Q: What does HSE06 give for CsTlTe in P3m1, no. 156?
A: The atomic volume is 47.3 Å³/atom.

Task: estimate the vdW-DF3-opt2 result for the (110) facet of Y4ScAu5 in P4/mmm, no. 123 (thickness t = 9.9 Å) (remark: doubtful).
Answer: DOS within ~0.2 eV of EF 0.946 states/eV per atom

Q: What does r²SCAN give for the neutral point defect Va_Ta in Ti4TaN4 in I4/m, no. 87 (cell size N_atoms = 36)?
A: The mean outward displacement of first-shell atoms from the defect site is 0.037 Å and the largest host-atom relaxation distance is 0.090 Å.

Q: What does r²SCAN give for Ru substituting for Co (next to 4 Co and 8 Fe) in Fe4Co3Pd in I4/mmm (1 in 12)?
A: The DOS within ~0.4 eV of EF is 0.610 states/eV per atom, the spin polarization P close to the Fermi level is -55.94 %, the net spin magnetisation per cell is 71.81 μ_B and the largest local spin magnetic moment μ_spin is 3.186 μ_B.

Q: What does LDA give for the (110) surface of TiMo2 in I4/mmm (11.0 Å film)?
A: The work function φ is 4.75 eV.

Task: estimate the LDA result for Si substituting for N (next to 3 Ga and 1 In) in InGa3N2As2 in R3m (1 in 8) (remark: doubtful: it includes the strain energy of another functional's geometry).
Answer: substitutional energy 0.62 eV

Q: What does r²SCAN give for the (001) facet of Ca4PtAu in C2/c, no. 15 (thickness t = 5.5 Å)?
A: The work function φ is 2.78 eV.

Task: estimate the SevenNet-l3i5 (machine-learned potential) result for the neutral point defect Cu_Ga in LaCu3Ga4 in P4/mmm, no. 123 (32-atom supercell, referenced to the pure elements).
Answer: defect formation enthalpy ΔHf 0.79 eV

Q: What does PBEsol give for the point defect Ag_Ni in Ni2As in Fm-3m, no. 225 (1/16 substitution)?
A: The substitutional energy is 1.40 eV.

Task: estimate the optB88-vdW result for the (110) facet of HfZrRuRh in F-43m, no. 216 (thickness t = 9.1 Å) (remark: doubtful: it includes the strain energy of another functional's geometry).
Answer: surface energy γ 1.90 J/m2

Q: What does LDA give for the neutral point defect Te_i in TeSe2 in C2, no. 5 (24-atom cell, Te-rich growth conditions) (remark: doubtful: it includes the strain energy of another functional's geometry)?
A: The defect formation enthalpy ΔHf is 1.29 eV.

Task: estimate the HSE12s result for LuFe2Si2 in I4/mmm.
Answer: calculated band-gap energy 0.00 eV

Q: What does MN12-SX give for Rb4K2AsBi in P3m1, no. 156?
A: The calculated band-gap energy is 0.26 eV.

Task: estimate the HSE06+D3(BJ) result for the neutral point defect Va_Ag (site 2 of 2) in AgPS4 in P-1, no. 2 (cell size N_atoms = 36) (remark: doubtful).
Answer: calculated widest gap in the density of states around EF 1.252 eV

Q: What does HLE16 give for the point defect Ag_Al in AlN (1/36 substitution)?
A: The net spin magnetisation per cell is 1.996 μ_B and the largest local spin magnetic moment μ_spin is 0.380 μ_B.

Task: estimate the MACE-MPA-0 (machine-learned potential) result for MgCd3Zn2Te3Se3 in Cm, no. 8.
Answer: bulk elastic modulus 40 GPa

Task: estimate the r²SCAN result for the point defect Al_Zn in MgAuZn2 in I4/mmm, no. 139 (1/16 substitution).
Answer: DOS within ~0.4 eV of EF 0.235 states/eV per atom

Q: What does HLE17 give for ZrSn3S7Se in Pm, no. 6?
A: The electron effective mass is 0.64 m0.

Task: estimate the r²SCAN result for the point defect W_Ta (site 2 of 4) in Ta4Nb4CN3 in P3m1, no. 156 (1/16 substitution).
Answer: DOS within ~0.4 eV of EF 0.400 states/eV per atom

Task: estimate the rVV10 result for Zr2CoNi in P21/m.
Answer: DOS within ~0.2 eV of EF 0.846 states/eV per atom

Q: What does PBEsol give for the (11-20) facet of Pt2NiAgAl6 in P3m1, no. 156 (thickness t = 8.4 Å)?
A: The work function φ is 4.77 eV.

Task: estimate the HSE06 result for the (100) facet of Pt2CuIn in I4/mmm, no. 139 (thickness t = 6.0 Å).
Answer: calculated band-gap energy 0.00 eV

Q: What does BEEF-vdW give for the point defect Mn_Cr (site 2 of 2) in ordered CrW0.5Mo0.5C2 in Pmm2, no. 25 (1/8 substitution)?
A: The DOS within ~0.4 eV of EF is 0.300 states/eV per atom.

Task: estimate the PBEsol0 result for the neutral point defect Va_O (site 2 of 2) in ordered Mg0.25Zn0.75O in Cmcm, no. 63 (cell size N_atoms = 32).
Answer: calculated widest gap in the density of states around EF 3.743 eV and calculated electronic gap between occupied and empty levels 3.743 eV
Measurements on Mg0.25Zn0.75O (alloy, P63mc) find a band gap of 3.83 eV (film, optical absorption).